Calculated properties

[DFT (PBEsol)] ScIn2BN4 (space group C2/m): electron band mass = 0.14 m_e
[PET-OMat-S (machine-learned potential)] Mg2 Pb1 Se4 (space group No. 121): formation energy per atom = -0.71 eV per atom
[r2SCAN meta-GGA] molybdenum disilicide (space group No. 180), using the CrSi2 cell parameters (remark: doubtful: the gap is so narrow that the bands may be crossed or inverted): computed band gap Eg = 0.05 eV
[DFT (PBEsol)] I1 Mg1 O6 Tl1 (space group No. 149) (remark: without LO-TO splitting): maximum zone-center phonon frequency (no LO-TO splitting) = 680 cm-1
[HSE06 hybrid DFT] Al1 B1 P2 (space group No. 160): computed smallest direct gap = 2.384 eV
[DFT-LDA] Cd1 Cu2 S4 Ti1 (space group No. 121): average volume per atom = 18.9 A^3/atom
[AM05] aluminum niobate (space group No. 119), biaxial ε∥ = +1%, (001) plane: computed smallest direct gap = 1.927 eV
[rev-vdW-DF2] hafnium ditelluride (space group No. 186): density of states within about 0.2 eV of the Fermi energy = 0.305 states/eV per atom
[MACE-MPA-0 (machine-learned potential)] La3YO (space group Pm-3m), at 0.5 GPa: lowest optical-branch frequency at the BZ center (negative for an imaginary mode) = 58.00 cm-1
[HISS] Ag2 Mg1 Se4 Si1 (space group No. 82): electron band mass = 0.19 m_e
[r2SCAN meta-GGA] I1 Pb1 Te1 Tl1 (space group No. 160): lowest optical-branch frequency at the BZ center (negative for an imaginary mode) = 39.04 cm-1, mean phonon thermal conductivity κph at a temperature of 300 K = 0.428 W/m-K, in-plane (⊥ c) lattice thermal conductivity at 300 K = 0.437 W/m-K, c-axis lattice thermal conductivity at 300 K = 0.410 W/m-K, direction-averaged lattice contribution to the thermal conductivity at 300 K with every element isotopically pure = 0.429 W/m-K
[HSE06 hybrid DFT] D022 tantalum trialuminide (space group No. 139), biaxial ε∥ = -1%, (001) plane: density of states within about 0.2 eV of the Fermi energy = 0.108 states/eV per atom, energy difference ΔE with respect to the unstrained lattice = 3.535 meV/atom, average of the two in-plane principal stresses (tension taken as positive) = -3.699 GPa
[SevenNet-l3i5 (machine-learned potential)] Ti1 W3 (space group No. 40): average volume per atom = 16.1 A^3/atom
[optB88-vdW] C1 N3 Nb2 Ta2 (space group No. 6): density of states within about 0.2 eV of the Fermi energy = 0.408 states/eV per atom
[MACE-MPA-0 (machine-learned potential)] Cd1 Pt4 Sc1 (space group No. 216) (remark: without LO-TO splitting): maximum zone-center phonon frequency (no LO-TO splitting) = 240 cm-1
[TM] Ag3 Bi1 Se4 (space group No. 121): density of states within about 0.2 eV of the Fermi energy = 0.540 states/eV per atom
[HSE06 hybrid DFT] Ta3 V2 (space group No. 139): bulk modulus B = 200 GPa
[RS-DDH] In2 N4 Sc1 Y1 (space group No. 111): computed band gap Eg = 1.88 eV
[DFT-LDA] Au1 Ge1 P1 (space group No. 160): hole effective mass mh* harmonically averaged over directions = 0.260 m_e
[HSE06 hybrid DFT] RbHS (space group P21/m): mean distance between the rubidium site and the 10 closest atoms = 3.398 Å
[PET-OMat-S (machine-learned potential)] Ga2AlAs3 (space group Cmc21): lowest optical-branch frequency at the BZ center (negative for an imaginary mode) = 59.03 cm-1, mean phonon thermal conductivity κph at a temperature of 300 K = 25.19 W/m-K, direction-averaged lattice contribution to the thermal conductivity at 300 K with every element isotopically pure = 25.52 W/m-K
[r2SCAN meta-GGA] C4 Hf1 Si3 (space group No. 160): average volume per atom = 11.7 A^3/atom
[HSE06 hybrid DFT] Mo1 O6 W1 (space group No. 28): formation energy per atom = -2.00 eV per atom
[PBEsol+SOC] Hf1 S1 Se5 Sn2 (space group No. 156): hole effective mass mh* harmonically averaged over directions = 0.372 m_e
[DFT (PBEsol)] Al1 Ca3 O1 (space group No. 221), using the Ca3InO cell parameters: density of states within about 0.2 eV of the Fermi energy = 0.728 states/eV per atom
[r2SCAN meta-GGA] Cs1 F6 Hg1 Na1 (space group No. 156) (remark: without LO-TO splitting): maximum zone-center phonon frequency (no LO-TO splitting) = 464 cm-1
[DFT (PBEsol)] thallium lead iodide (space group No. 148): average volume per atom = 44.8 A^3/atom; vs measured: TlPbI3 (Cmcm): volume 40.81 Å³/atom (diffraction)
[r2SCAN meta-GGA] A-type yttrium oxide, +1.5% [1-100] uniaxial strain: lowest optical-branch frequency at the BZ center (negative for an imaginary mode) = 140.4 cm-1, mean phonon thermal conductivity κph at a temperature of 300 K = 5.829 W/m-K, in-plane (⊥ c) lattice thermal conductivity at 300 K = 5.844 W/m-K, c-axis lattice thermal conductivity at 300 K = 5.798 W/m-K, direction-averaged lattice contribution to the thermal conductivity at 300 K with every element isotopically pure = 5.831 W/m-K; vs measured: unstrained Y2O3 (Ia-3): thermal conductivity 14 W/(m K) (293 K), thermal conductivity 14.8 W/(m K) (polycrystal, 99.99% dense, 295 K, laser flash)
[HSE06 hybrid DFT] Cd1 S5 Zn4 (space group No. 160): formation energy per atom = -0.92 eV per atom
[r2SCAN+SOC] Al1 Ga1 In2 S4 (space group No. 8), biaxial ε∥ = +1%, (010) plane: average volume per atom = 24.4 A^3/atom
[HSE06 hybrid DFT] Ag1 C2 K1 (space group No. 123), -2.25% (110) biaxial strain, out-of-plane dimension fixed (remark: without LO-TO splitting): maximum zone-center phonon frequency (no LO-TO splitting) = 2114 cm-1; vs measured: unstrained Ag1 C2 K1 (P4/mmm): highest zone-centre phonon 1963 cm⁻¹ (Raman)
[HSE06+D3] lithium zirconium chloride (space group No. 148): computed band gap Eg = 5.01 eV